DFT-HSE06 run on rhombohedral Al2 B1 Ga1 P4 (R3m) finished: volume per atom = 18.3 Å3/atom
DFT-r2SCAN run on tetragonal Ba1 Hf1 N2 (P4/nmm) finished: a-axis length = 4.122 angstrom, unit-cell parameter c = 8.396 angstrom, mass per unit volume = 8.003 g/cm3, average nearest-neighbor distance ⟨dNN⟩ = 2.228 angstrom; vs experiment: a = 4.128, c = 8.382 Å (powder, diffraction)